Calculated properties

TiMnRhSn (F-43m), neutral antisite rhodium on the manganese sublattice (Rh_Mn), simulation box of 32 atoms by DFT (PBEsol) (remark: doubtful) -> net μ_spin per cell 0.076 Bohr magnetons, maximum atom-resolved spin moment 0.214 Bohr magnetons
La₂SiO₅ (P2₁/c) by HSE06 hybrid DFT -> cell length a 9.284 Å, lattice parameter b 7.685 Å, unit cell dimension c 6.977 Å, conventional-cell β 109.2 °; vs experimental value: a = 9.332, b = 7.509, c = 7.033 Å (monoclinic X1, 298 K, P21/c setting, powder XRD, on the paper's own axes)
PdCu₅ (Cmmm) by DFT (PBEsol) -> electronic density of states near the Fermi level (within about 0.2 eV) 0.311 states/eV per atom
BaSrCa2Sn2 (Pmn21) by r2SCAN meta-GGA -> hole effective mass mh* harmonically averaged over directions 0.414 mₑ, mixing enthalpy with respect to Pnma BaCaSn and Pnma SrCaSn 3.895 meV per atom
BaPtIn₅ (P4/mmm) by r2SCAN meta-GGA -> electronic density of states near the Fermi level (within about 0.4 eV) 0.343 states/eV per atom
BaSrZnP₂(110) slab (Cmc2₁), 8.2 Å slab by HSE06 hybrid DFT -> surface energy γ 0.77 J m⁻²
SrO₃ (Aea2) by DFT (PBEsol) -> mean high-frequency relative permittivity 3.119, static refractive index n(0) averaged over directions 1.766
La3Pd3Ge, (010) film, about 9 Å thick (on the ordered crystal's own axes) by HSE06 hybrid DFT -> workfunction 3.28 eV
CdHg₅Se₆ (P31m) by PET-OMAD-S+D3(BJ) (machine-learned potential) -> formation energy -0.18 eV per atom
ScCd3InO6 (R3m), Pb substituting for In, 1 in 4 by HISS (remark: doubtful) -> net μ_spin per cell 0.500 Bohr magnetons, maximum atom-resolved spin moment 0.123 Bohr magnetons
ScIrO₄ (P2₁/c), cobalt incorporated on the iridium sublattice (Co_Ir), 1 in every 8 substituted by DFT (PBEsol) (remark: doubtful: the cells may be in different spin or electronic states, so their differences needn't come from the stated change) -> substitution energy E_sub -0.06 eV
WPt₂(010) slab (Immm), 7.9 Å slab by HSE06 hybrid DFT -> electronic density of states near the Fermi level (within about 0.2 eV) 0.640 states/eV per atom
In4Ga4As7Sb (Pm), Mg substituting for In (site 4 of 4), 1 in 8 by r2SCAN meta-GGA -> substitution energy E_sub -0.08 eV
Ni5AlS2 (I4/mmm) by PBEsol+DMFT -> theoretical band-gap energy 0.00 eV
LaYSb (P4/nmm) by SevenNet-l3i5 (machine-learned potential) -> bulk modulus K 59 GPa
Sn₄S₅(001) slab (I4/m), 8.3 Å slab by HSE06 hybrid DFT -> workfunction 4.67 eV
NaLi2WO3F3 (R3) by DFT (PBEsol) -> elastic stiffness constant C33 96.83 GPa, elastic stiffness constant C44 27.35 GPa, highest Γ-point phonon frequency of the simulation cell 921.6 cm-1, mixing enthalpy with respect to R3 Na₃WO₃F₃ and R3 Li₃WO₃F₃ -0.823 meV per atom, Poisson's ratio from the Hill-averaged bulk and shear moduli 0.260, polycrystalline longitudinal sound velocity 4.482 km s⁻¹
Fe₅CoAl₆ (Cmmm) by PBEsol+DMFT -> theoretical band-gap energy 0.00 eV
In₄Ga₂AlP₇ (R3m), mercury incorporated on the indium sublattice (Hg_In) (site 3 of 4), 1 in every 12 substituted by HSE06 hybrid DFT -> theoretical occupied-unoccupied gap 0.000 eV
La3Pd6Zn2Al (P-3m1), (10-10) surface, 4.9 Å film by HSE06 hybrid DFT -> theoretical band-gap energy 0.00 eV
V5Se2S2 (C2/m), (001) surface, 19.3 Å film by r2SCAN+D3(BJ) -> workfunction 3.72 eV
La₅Si₃O (Fmmm), gallium incorporated on the silicon sublattice (Ga_Si) (9-fold site), 1 in every 12 substituted by HSE06 hybrid DFT -> substitution energy E_sub 0.40 eV
LaZn₂In (Pmma), cadmium incorporated on the indium sublattice (Cd_In), 1 in every 8 substituted by r2SCAN+SOC -> electronic density of states near the Fermi level (within about 0.4 eV) 0.409 states/eV per atom
TaPt₄Zn₃ (P4/mmm), neutral antisite platinum on the zinc sublattice (Pt_Zn) (site 2 of 2), simulation box of 32 atoms by r2SCAN meta-GGA -> average outward movement of the atoms coordinating the defect site 0.035 Å, largest atomic shift in the host crystal 0.079 Å
Cu₂SiSe₃ (Cc) by r2SCAN meta-GGA -> min. internuclear distance 2.260 Å
ZrTiN (C2/m) by WC -> theoretical band-gap energy 0.00 eV
CoNiCu₂(11-20) slab (P-6m2), 6.2 Å slab by r2SCAN meta-GGA -> mean nearest-neighbour distance 2.389 Å, slab thickness between the outermost nuclei 4.888 Å, min. internuclear distance 2.332 Å
CuBS2 (I-42d), As substituting for B, 1 in 10 by r2SCAN+D3(BJ) -> substitution energy E_sub 3.03 eV
α-CuInSe₂, arsenic incorporated on the selenium sublattice (As_Se), 1 in every 16 substituted by SevenNet-0 (machine-learned potential) -> substitution energy E_sub 0.77 eV
TaWSe₄ (Pmma) by OFR2 -> electronic density of states near the Fermi level (within about 0.4 eV) 0.471 states/eV per atom
MgZn₅Ge₃O₁₂ (P1) by DFT (PBEsol) -> average electron effective mass 0.29 mₑ
Y2RuCoSi2 (P-4m2), neutral H interstitial, 24-atom cell by HSE06 hybrid DFT -> electronic density of states near the Fermi level (within about 0.4 eV) 0.358 states/eV per atom